{"formula": "Sr₂Cu₂ZnO₂Se₂", "sg": "I4/mmm", "xc": "DFT-HSE06", "calculated bandgap [eV]": 2.13, "observed": "band gap 2.16 eV (powder, diffuse reflectance)"}
{"formula": "RhCu₆", "sg": "R3̄m", "xc": "DFT (LDA)", "calculated bandgap [eV]": 0.00}
{"formula": "NaGaAsH", "sg": "P63mc", "xc": "DFT-r2SCAN", "calculated bandgap [eV]": 1.80}
{"formula": "Pb₃CdSe₄", "sg": "I4/mmm", "case": "at 8 GPa", "xc": "DFT-PBEsol", "calculated bandgap [eV]": 0.00}
{"formula": "TaP", "sg": "I41md", "xc": "HISS", "calculated bandgap [eV]": 0.00, "observed": "band gap 0 eV (metallic, no gap)"}
{"formula": "BaMgAg₂As₂O₈", "sg": "P3̄", "xc": "DFT-HSE06", "calculated bandgap [eV]": 3.57}
{"formula": "alpha-Ta2C", "sg": "P-3m1", "xc": "OFR2", "calculated bandgap [eV]": 0.00, "observed": "band gap 0 eV (a metal, no gap)"}
{"formula": "eriochalcite (H₄CuO₂Cl₂)", "case": "at 7.5 GPa", "xc": "TASK", "calculated bandgap [eV]": 0.80}
{"formula": "CdF2", "sg": "Pnma", "xc": "DD-r2SCANH", "calculated bandgap [eV]": 6.99, "observed": "CdF2 (cubic fluorite, Fm-3m): band gap 8.0 eV"}
{"formula": "Li6WO6", "sg": "R-3", "xc": "DFT-HSE06", "calculated bandgap [eV]": 5.02}
{"formula": "KSmO₂", "sg": "R3̄m", "xc": "PBEsol+SOC", "calculated bandgap [eV]": 0.00}
{"formula": "calcium pentafluoroaluminate", "sg": "Immm", "case": "on the lattice of CaCoF5", "xc": "AK13", "calculated bandgap [eV]": 9.15}